Computed values

- LaPd (Cmcm): rSCAN near-Fermi-level density of states (DOS, window half-width ≈ 0.2 eV) 0.743 states/eV per atom, average Fermi velocity 4.930 10⁵ m/s
- UFeS₃ (Cmcm), +2.4% uniaxial strain along [001], other dimensions held: PBEsol+SOC calculated band gap 0.00 eV
- ScAg5 (C2/m): PET-MAD-S 1.6 (machine-learned potential) (remark: without LO-TO splitting) highest Γ-point phonon frequency 207 cm⁻¹
- SeBr₃ (Cm): r2SCAN+D3(BJ) calculated lowest direct bandgap 1.544 eV
- In5AlP4As2 (P3m1), +3% biaxial strain in the (11-20) plane: DFT-PBEsol ΔE vs. the undeformed cell 17.04 meV atom⁻¹, mean in-plane stress (negative in compression) 3.453 GPa
- ordered Sr₁.₅Ca₁.₅Zn (Pmma): DFT (r2SCAN) calculated band gap 0.00 eV
- ZrSnS2Se2, sheet, -1% biaxial strain in its plane: DFT (r2SCAN) (remark: doubtful) electron affinity (EA) 6.22 eV
- UAu₂ (P6/mmm): DFT (r2SCAN) (remark: not the ground state; doubtful: it relaxed to a cell whose proportions differ from the given one's by over 8%) V/N 21.1 Å^3/atom; vs experiment: volume = 20.31 Å³/atom (diffraction)